First-principles data

- FeCoCuPb (F-43m): WC Fermi velocity averaged over the Fermi surface 4.270 10⁵ m/s, largest single-site spin moment (m_max) 2.767 μB
- ordered Sn0.5Ge0.25Si0.25 (Pmm2): DFT-PBEsol (remark: doubtful) DOS near EF (about ±0.2 eV) 0.081 states/eV per atom
- CdZnSeTe (R3m): PET-MAD-S 1.6 (machine-learned potential) (remark: without LO-TO splitting) highest-frequency Γ mode without LO–TO splitting 203 cm^-1
- MnFePtNi9 (Amm2): DFT (LDA) calculated band gap 0.00 eV
- GaB3N2P2 (Pmm2), at 8 GPa: DFT-HSE06 calculated Eg^dir 1.401 eV
- tetragonal lead titanate: DFT-PBE V/N 14.1 Å^3/atom; vs experiment: volume 12.63 Å³/atom (diffraction)
- MgSn3O4 (P4/mmm): MACE-MPA-0 (machine-learned potential) (remark: doubtful: it relaxed to a cell whose proportions differ from the given one's by over 8%; without LO-TO splitting) highest-frequency Γ mode without LO–TO splitting 576 cm^-1
- LiPSe2 (Cc): PET-OMAD-S (machine-learned potential) (remark: without LO-TO splitting) highest-frequency Γ mode without LO–TO splitting 384 cm^-1